First-principles data

HSE06@PBE gives fluoroperovskite cesium calcium fluoride (+3% biaxial strain in the (001) plane, other dimensions held) a computed band gap of 8.64 eV.
GW (G₀W₀@PBE) predicts that AuRbSe in Cmcm (+4.5% biaxial strain in the (001) plane) has a computed band gap of 2.87 eV.
DFT (LDA) predicts that W$_{3}$NbTe$_{8}$ in P$\bar{6}$m2 has a computed band gap of 0.00 eV.
DFT (LDA) predicts that PtFe$_{2}$Mn in Pmm2 (-3% uniaxial strain along [010]) has a computed band gap of 0.00 eV.
DFT-r2SCAN gives ordered In$_{0.5}$Ga$_{0.5}$P in P3m1 a computed band gap of 1.03 eV. Measurements on In0.5Ga0.5P (alloy, F-43m) find a band gap of 1.9 eV (295 K).
HSEsol predicts that ReW$_{2}$NbSe$_{8}$ in Pmm2 (on the lattice of NbW2ReS8) has a computed band gap of 0.87 eV.
PBE0 gives ordered PbHg$_{0.5}$Zn$_{0.5}$S$_{2}$ in Cm (on the lattice of Cd2HgZnS4) a computed band gap of 1.80 eV.
DFT-PBE gives CaPbSn2O6 in P4/mmm (on the lattice of CaPbTi2O6) a computed band gap of 3.08 eV.
DFT-PBE gives Si5GeN8 in Pm (+2.4% uniaxial strain along [010]) a computed band gap of 3.67 eV.
r2SCAN+D3(BJ) predicts that TiSnS4 in Cm (-1% biaxial strain in the (100) plane) has a computed band gap of 0.22 eV.
DFT-r2SCAN gives Ni$_{3}$SeO$_{6}$ in R3 (remark: not the ground state) a computed band gap of 0.27 eV.
DFT-PBE gives cubic zinc sulfide (+1% uniaxial strain along [110]) a computed band gap of 1.97 eV. In experiments on unstrained ZnS (zincblende, F-43m), the band gap is 3.8 eV (direct).
DFT-PBEsol predicts that Co$_{4}$RuSi$_{10}$ in Immm has a computed band gap of 0.00 eV.
DFT (LDA) gives CuAu-I Ga$_{0.5}$Al$_{0.5}$As (+3% uniaxial strain along [100]) a computed band gap of 0.75 eV.
PBE0 predicts that WZrO$_{5}$ in C2 (Amm2 order) has a computed band gap of 1.99 eV.
DFT (LDA) predicts that FeHfSe in F$\bar{4}$3m (+2.4% uniaxial strain along [111]) has a computed band gap of 0.00 eV.
PBE0@PBE predicts that wurtzite magnesium oxide in P6$_{3}$mc has a computed band gap of 5.79 eV. Experimentally, MgO (Fm-3m) has a band gap of 7.83 eV.
DFT-r2SCAN predicts that ordered Sc$_{0.4}$Ga$_{0.4}$Al$_{0.2}$N in C2/m has a computed band gap of 1.66 eV.
AM05 predicts that ZrHf$_{2}$O$_{6}$ in P$\bar{3}$m1 has a computed band gap of 3.42 eV.
DFT-r2SCAN predicts that Ni2SiGe in Pmc21 has a computed band gap of 0.00 eV.
DFT-PBEsol predicts that NbTiGeSi$_{3}$ in C2 (+0.5% uniaxial strain along [100]) has a computed band gap of 0.00 eV.
DFT-PBEsol predicts that SnSSe in Cc (+1.6% uniaxial strain along [010], other dimensions held) has a computed band gap of 1.31 eV. In the lab, SnSSe (alloy, P-3m1) shows a band gap of 1.59 eV (nanostructure, diffuse reflectance).
HSE06@PBE predicts that Ge$_{5}$Si$_{9}$ in C2 (+0.8% biaxial strain in the (001) plane) has a computed band gap of 1.01 eV.
DFT-PBEsol predicts that Ga$_{2}$Se$_{3}$ (gallium(III) selenide) in P6$_{1}$22 has a computed band gap of 1.09 eV. When Ga2Se3 (phase not stated) is measured, the band gap is 1.98 eV.
HSE06@PBE predicts that InAlN2 in P3m1 (+0.75% biaxial strain in the (0001) plane) has a computed band gap of 2.17 eV. In experiments on Al0.5In0.5N (alloy, wurtzite, P63mc), the optical gap is 2.56 eV (film, sputtered on sapphire, degenerate n-type 10^20-10^21 cm-3, Burstein-Moss shifted).
DFT-PBEsol predicts that AlCuMn$_{2}$ in Pmmm (+0.75% shear strain between [010] and [100]) has a computed band gap of 0.00 eV.
DFT-r2SCAN predicts that cubic barium stannate in Pm$\bar{3}$m has a computed band gap of 1.50 eV. As measured, it has a band gap of 2.99 eV (cubic perovskite, single crystal, 298 K, indirect, melt-grown, undoped, optical absorption).
DFT-r2SCAN predicts that ordered Mg$_{0.25}$Cd$_{0.25}$Zn$_{0.5}$S in P3m1 (P3m1 order with 40% unlike pairs) has a computed band gap of 2.21 eV.
HSE06@PBE gives BaSrHfSnO6 in F-43m (+1.5% uniaxial strain along [110], other dimensions held) a computed band gap of 5.72 eV.
HSEsol gives monoclinic potassium hexachlorostannate a computed band gap of 4.19 eV.
mBJ predicts that Mg4SSeTe2 in P3m1 has a computed band gap of 2.90 eV.
DFT-PBEsol predicts that WMoO6 in Imma has a computed band gap of 0.16 eV.